DFT results

compound, symmetry, system, theory, remark, top zone-centre optical mode [cm⁻¹], measured
zinc-blende SiGe, F-43m, -, DFT (r2SCAN), without LO-TO splitting, 416, "Si0.5Ge0.5 (diamond-type random alloy, Fd-3m): highest zone-centre phonon 490 cm⁻¹ (film, 300 K, Raman scattering)"
TiSi2O6, C222, 6 GPa, MACE-MPA-0 (machine-learned potential), without LO-TO splitting, 1169, -
RuCoNi, P3m1, -, PET-OMat-S (machine-learned potential), without LO-TO splitting, 259, -
Mo4SSe4Te3, P3m1, -, r2SCAN+rVV10, without LO-TO splitting, 410, -
NaH (sodium hydride), Fm-3m, uniaxial strain ε = +2.4% along [001], PBE+D3(BJ), without LO-TO splitting, 584, "unstrained NaH (Fm-3m): highest zone-centre phonon 500.3 cm⁻¹ (powder, zone-centre TO phonon)"
HfZr3O8, R-3m, -, MACE-MPA-0 (machine-learned potential), without LO-TO splitting, 647, -
SrLa, R-3m, -, AM05, without LO-TO splitting, 112, -
C40 chromium disilicide, -, "uniaxial ε_[0001] = +2.4%, ε_⊥ = 0", DFT-PBE, without LO-TO splitting, 444, "unstrained CrSi2 (P6422): highest zone-centre phonon 456 cm⁻¹ (single crystal, 295 K, circularly polarised Raman)"
Cd2PbSe3, I-4m2, -, PBE+D3(BJ), without LO-TO splitting, 178, -
ScYAlN3, P3m1, -, PET-MAD-S 1.6 (machine-learned potential), without LO-TO splitting, 705, -
LuAuSn, F-43m, 1 GPa, DFT-PBE, without LO-TO splitting, 138, -
zincblende aluminum monophosphide, -, -, RPBE, without LO-TO splitting, 421, "zone-centre TO phonon 439.4 cm⁻¹ (zincblende, single crystal)"